First-principles data

compound; space group; system; theory; remark; result; experiment
cesium potassium rhodium oxide CsK2RhO2; I4/mmm, tetragonal; biaxially strained by +1% in the (001) plane; DFT (r2SCAN); -; volume 23.9 Å³ per atom; -
C2H10BN; P21/c, monoclinic; under 1.5 GPa; r²SCAN+rVV10; doubtful; mean electron mass 1.91 electron masses; -
scheelite-type NaO4I; -; -; PET-OMAD-S (machine-learned potential); -; volume 14.4 Å³ per atom; volume 14.18 Å³/atom (diffraction)
2H-CuAlO2; P63/mmc, hexagonal; -; hybrid DFT (HSE06); -; theoretical band gap 3.48 eV; -